First-principles data

PBEsol run on Rb2LiAlH6 in Fm-3m, No. 225 finished: theoretical lowest direct bandgap = 2.734 eV
rMGGAC run on Na2CdGeO4 in I-4 finished: theoretical lowest direct bandgap = 3.163 eV
HSE06+D3 run on PbZnTe2 in R3m, No. 160, biaxial ε_∥ = -1%, (0001) plane finished: theoretical lowest direct bandgap = 1.311 eV, E_strain = 1.566 meV per atom, mean in-plane normal stress in the tension-positive convention = -0.691 GPa
GW (G0W0@PBE) run on GeSiO3 in Pm-3m, No. 221, constrained to the GeTiO3 lattice finished: theoretical lowest direct bandgap = 3.128 eV, median photon energy hν for optical transitions = 6.184 eV
DD-r2SCANH run on Mg2CuAlS4 in I-42m, on the lattice of Mg2CuAlSe4 finished: theoretical lowest direct bandgap = 3.314 eV
PBEsol run on MgCd2WN4 in I-42m, No. 121 finished: theoretical lowest direct bandgap = 2.173 eV
WC run on CaCdPH in P6_3mc, No. 186, biaxial ε_∥ = +2%, (0001) plane finished: theoretical lowest direct bandgap = 1.044 eV
WC run on Ca2Cu2ZnO2S2 in I4/mmm, No. 139, biaxial ε_∥ = +3%, (100) plane finished: theoretical lowest direct bandgap = 0.965 eV
OFR2 run on Pb6Cd4Se4TeS5 in Pm, No. 6, ε_[100] = -1.5%, uniaxial finished: theoretical lowest direct bandgap = 0.529 eV
OFR2 run on PdSiS2Te in C2/m, No. 12, constrained to the PdGeS2Te lattice finished: theoretical lowest direct bandgap = 1.356 eV
HSE06 run on AuVO3 in R-3, No. 148 finished: theoretical lowest direct bandgap = 1.575 eV, median photon energy hν for optical transitions = 5.439 eV
HSE06 run on SrY2S4 in P2/m, No. 10 finished: theoretical lowest direct bandgap = 2.554 eV, Hill shear modulus = 32.44 GPa, E_Hill = 80.01 GPa, Hill-averaged Poisson ratio = 0.233, v_L (polycrystal) = 5.197 km s⁻¹, S-wave velocity of the polycrystalline material = 3.065 km s⁻¹ [expt.: SrY2S4 (orthorhombic, Pnma): band gap = 3.1 eV]
DD-RSH-CAM run on N in C2/m, at 0.5 GPa finished: theoretical lowest direct bandgap = 15.10 eV [expt.: N2 (Pa-3): optical gap = 8.5 eV (film, 6 K, VUV absorption)]
HSE06+D3(BJ) run on C6H22Cl4N2Sn in P-1, No. 2 finished: theoretical lowest direct bandgap = 5.724 eV
HSE12s+SOC run on C4H4GaI3N2 in P-1, No. 2, biaxially strained by +1.6% in the (001) plane, cell otherwise fixed finished: theoretical lowest direct bandgap = 3.220 eV
HSE06+D3(BJ) run on AlTeF in P-1, No. 2 finished: theoretical lowest direct bandgap = 3.033 eV
HSE06 run on CaBiTe2Br in C2/m finished: theoretical lowest direct bandgap = 2.092 eV
HSE06+D3 run on SnGeS2Se2 in Cm, No. 8, biaxial ε_∥ = +2%, (100) plane finished: theoretical lowest direct bandgap = 1.435 eV, harmonic mean of the directional hole effective masses = 0.559 m_0, E_strain = 8.882 meV per atom, mean in-plane normal stress in the tension-positive convention = 2.980 GPa
DD-r2SCANH run on CaInI3 in Cmcm, No. 63 finished: theoretical lowest direct bandgap = 4.369 eV
RS-DDH run on FrKLaAgCl6 in F-43m, No. 216 finished: theoretical lowest direct bandgap = 6.784 eV, median photon energy hν for optical transitions = 12.76 eV
PBEsol+D3(BJ) run on SrCu2SiS4 in P-42c, No. 112 finished: theoretical lowest direct bandgap = 0.852 eV [expt.: SrCu2SiS4 (P31): smallest direct gap = 3.4 eV (powder, diffuse reflectance)]
DD-RSH-CAM+SOC run on SbPbF7 in P-1, No. 2, under 2 GPa finished: theoretical lowest direct bandgap = 7.722 eV
HSE06 run on CaSrSTe in R3m, No. 160 finished: theoretical lowest direct bandgap = 3.137 eV, harmonic mean of the directional hole effective masses = 0.423 m_0, Hill shear modulus = 28.64 GPa, E_Hill = 70.72 GPa, elastic tensor component C11 = 78.77 GPa, elastic tensor component C12 = 24.94 GPa
HSE06 run on Al2Se3S2 in Cm, No. 8, ε_[010] = +1%, uniaxial finished: theoretical lowest direct bandgap = 2.997 eV, E_strain = 0.661 meV per atom, axial stress under uniaxial loading (tensile positive) = 0.911 GPa
LDA (VWN) run on BeGeN2 in I-42d, No. 122 finished: theoretical lowest direct bandgap = 3.252 eV [expt.: BeGeN2 (Pmc21): band gap = 4.9 eV (powder, diffuse reflectance)]
HSE06 run on Na2LiWO3Br3 in R3, No. 146 finished: theoretical lowest direct bandgap = 3.991 eV
HSE06+D3(BJ) run on C34H22S4 in C2/m, No. 12, under 1.5 GPa finished: theoretical lowest direct bandgap = 1.083 eV, harmonic mean of the directional hole effective masses = 0.886 m_0
HSE06 run on Ga2Si2Se7 in C2/m, No. 12 finished: theoretical lowest direct bandgap = 0.945 eV, harmonic mean of the directional hole effective masses = 0.807 m_0
HSE03 run on AgInOS in P2_1/c, No. 14 finished: theoretical lowest direct bandgap = 0.986 eV, median photon energy hν for optical transitions = 5.416 eV
evGW0@PBEsol run on C2H4N4 in P2_1/c, No. 14, under 1 GPa finished: theoretical lowest direct bandgap = 7.999 eV
GW (G0W0@r2SCAN) run on C5H4As2O3Se2 in P-1, No. 2, under 2 GPa finished: theoretical lowest direct bandgap = 2.781 eV
TPSSh run on Y3Sc2GaN6 in Pmm2 finished: theoretical lowest direct bandgap = 0.996 eV